Calculated properties

Ti2Cu3 intermetallic [#139]
functional: DFT (r2SCAN)
E_form: -0.10 eV atom⁻¹
measured: formation enthalpy = -46.8 kJ/mol (calorimetry)

ScInS3 (scandium indium sulfide) [#70]
functional: r²SCAN+rVV10
E_form: -1.43 eV atom⁻¹

Bi4CdSe7 (bismuth cadmium selenide) [#12]
functional: r²SCAN+rVV10
E_form: -0.48 eV atom⁻¹

Ba2W2N5 (barium tungsten nitride) [#12]
functional: r²SCAN+rVV10
E_form: -0.97 eV atom⁻¹

SrTi2Bi2O (strontium titanium bismuth oxide) [#123]
functional: r²SCAN+rVV10
E_form: -1.39 eV atom⁻¹

TmPtSb (thulium platinum antimonide) [#216]
functional: optB86b-vdW
E_form: -1.20 eV atom⁻¹

NpSb (neptunium antimonide) [#123]
functional: DFT (r2SCAN)
E_form: -0.79 eV atom⁻¹

CsTlO2 [P63/mmc]
functional: DFT (r2SCAN)
E_form: -1.05 eV atom⁻¹

LiPrSb (lithium praseodymium antimonide) [#129]
functional: DFT (r2SCAN)
E_form: -1.05 eV atom⁻¹

CaZn2P2 (calcium zinc phosphide) [#164]
functional: DFT (r2SCAN)
E_form: -0.85 eV atom⁻¹

Gd2Mo3O12 [C2/c]
functional: r²SCAN+U+rVV10
E_form: -2.59 eV atom⁻¹

Fe3B2 (iron boride) [#65]
functional: DFT (r2SCAN)
E_form: -0.23 eV atom⁻¹

Ba5Nb2O10 [Cmc21]
functional: r²SCANh
E_form: -3.10 eV atom⁻¹

MgIn2SnO6 (magnesium indium tin oxide) [#146]
functional: DFT (r2SCAN)
E_form: -2.07 eV atom⁻¹

CsDyO2 [P63/mmc]
functional: DFT (r2SCAN)
E_form: -2.91 eV atom⁻¹

BaSr3Zr4O12 [Pm]
functional: DFT (r2SCAN)
E_form: -3.58 eV atom⁻¹

mitrofanovite Pt3Te4 [#166]
functional: rev-vdW-DF2
E_form: -0.36 eV atom⁻¹

MnAuSn intermetallic [#216]
functional: DFT (r2SCAN)
E_form: -0.26 eV atom⁻¹

Sr2P2Se6 [P21/c]
functional: r²SCAN+rVV10
E_form: -1.14 eV atom⁻¹

LaBO3 [Pnma]
functional: DFT (r2SCAN)
E_form: -3.34 eV atom⁻¹

Cd3TeS2 [#43]
functional: r²SCAN+rVV10
E_form: -0.67 eV atom⁻¹

LiTa3O8 (lithium tantalum oxide) [#14]
functional: DFT (r2SCAN)
E_form: -3.04 eV atom⁻¹

Y6WO12 [R-3]
functional: DFT (r2SCAN)
E_form: -3.63 eV atom⁻¹
measured: formation enthalpy = -6694 kJ/mol

CaCuP (calcium copper phosphide) [#194]
functional: DFT (r2SCAN)
E_form: -1.00 eV atom⁻¹

Sc4SbTe4 [#12]
functional: r²SCAN+rVV10
E_form: -1.37 eV atom⁻¹

Cu2SiTe3 [#44]
functional: DFT (r2SCAN)
E_form: -0.11 eV atom⁻¹

NiTi2O10P2 [#14]
functional: r²SCAN+U
E_form: -2.71 eV atom⁻¹

AgZnGaTe3 (silver zinc gallium telluride) [#20]
functional: r²SCAN+rVV10
E_form: -0.37 eV atom⁻¹

Sc3AsS2 [#71]
functional: DFT (r2SCAN)
E_form: -1.95 eV atom⁻¹

Lu3CuO6 [P-1]
functional: r²SCAN+U+rVV10
E_form: -3.11 eV atom⁻¹

ordered BeSiAs0.5P1.5 [#5]
functional: r²SCANh
E_form: -0.42 eV atom⁻¹

Ba3Ta2O7 [I4/mmm]
functional: DFT (r2SCAN)
E_form: -3.09 eV atom⁻¹